InBPSb (R3m, rhombohedral) by GW (G0W0 from PBEsol) -> computed smallest direct gap 1.191 eV
t-HfO2 by PBE0@PBE -> computed smallest direct gap 7.300 eV [measured: HfO2 (monoclinic, P21/c): smallest direct gap 5.61 eV (powder, 300 K, diffuse reflectance)]
wurtzite AlN (P63mc), +1.5% biaxial strain in the (0001) plane by GW (G0W0 from PBE) -> computed smallest direct gap 5.161 eV [measured: unstrained AlN (adamantine, P63mc): band gap 6.2 eV (300 K)]
BaPbF4 (P4/nmm, tetragonal) by HSE06@PBE -> computed smallest direct gap 5.339 eV
Ga2AlN3 (P3m1, trigonal) by HSE06@PBE -> computed smallest direct gap 3.688 eV [measured: Ga2AlN3 (alloy, P63mc): band gap 4.09 eV (film, photoluminescence peak)]
pyrochlore La2Ti2O7 (Fd-3m), +3% biaxial strain in the (110) plane by DFT-LDA -> computed smallest direct gap 2.631 eV [measured: unstrained La2Ti2O7 (monoclinic perovskite, P21): band gap 3.8 eV]
HfSnO4 (Cmmm, orthorhombic) by GGA-PBEsol -> computed smallest direct gap 2.291 eV
ZrSe2 (P-3m1) by r2SCAN+rVV10 -> computed smallest direct gap 1.345 eV [measured: smallest direct gap 1.61 eV]
zinc-blende BP by PBE0@PBE -> computed smallest direct gap 4.982 eV [measured: BP (F-43m): smallest direct gap 4.25 eV (film, photo- and electroreflectance)]
ordered SrZr0.5Ti0.5O3 (Pmm2, orthorhombic) by HSEsol -> computed smallest direct gap 4.385 eV
GaAlAs2 (P3m1) by AM05 -> computed smallest direct gap 0.745 eV
GeBi3SbS7 (P3m1, trigonal), (0001) biaxial strain, ε = -3% by HSE06@PBE -> computed smallest direct gap 1.022 eV
orthorhombic Ca2Ge by HSE06@PBE -> computed smallest direct gap 0.815 eV
Sr2TiPbO6 (Amm2), at 12 GPa by GGA-PBEsol -> computed smallest direct gap 2.080 eV
TiO2 (P3121), +1% biaxial strain in the (0001) plane by GGA-PBEsol -> computed smallest direct gap 3.454 eV [measured: unstrained TiO2 (anatase, I41/amd): smallest direct gap 3.98 eV (experiment quoted from earlier work)]
wurtzite SiC, initially wurtzite by rSCAN -> computed smallest direct gap 4.410 eV [measured: SiC (3C, F-43m): smallest direct gap 6.0 eV (298 K)]
ordered Ti0.5Zr0.5O2 (Cmmm, orthorhombic) by GGA-PBEsol -> computed smallest direct gap 2.252 eV [measured: Ti0.5Zr0.5O2 (alloy, Pbcn): band gap 3.65 eV (diffuse reflectance at room temperature)]
YIn2N3 (C2/c, monoclinic), (001) biaxial strain, ε = -3% by GGA-PBEsol -> computed smallest direct gap 1.275 eV
Ge3SO6 (Cmcm, orthorhombic), external pressure of 4 GPa by PBE0@PBE -> computed smallest direct gap 4.675 eV
ordered Hg0.5Mg0.5Se0.5Te0.5 (R3m, rhombohedral) by rSCAN -> computed smallest direct gap 0.710 eV
GeHfO4 (P-421m) by RPBE -> computed smallest direct gap 2.684 eV
trigonal Se, (11-20) biaxial strain, ε = +2% by PBE+D3(BJ) -> computed smallest direct gap 0.367 eV [measured: unstrained Se (P3221): smallest direct gap 1.95 eV (at an unstated temperature)]
ordered Mg0.5Zn0.5O (P3m1, trigonal) by GGA-PBEsol -> computed smallest direct gap 1.692 eV [measured: Mg0.5Zn0.5O (alloy, P63mc): band gap 4.5 eV (film)]
chalcopyrite ZnSiAs2, (100) biaxial strain, ε = -1% by GGA-PBEsol -> computed smallest direct gap 0.933 eV [measured: unstrained ZnSiAs2 (chalcopyrite, I-42d): smallest direct gap 2.12 eV (300 K, A transition, pseudodirect material)]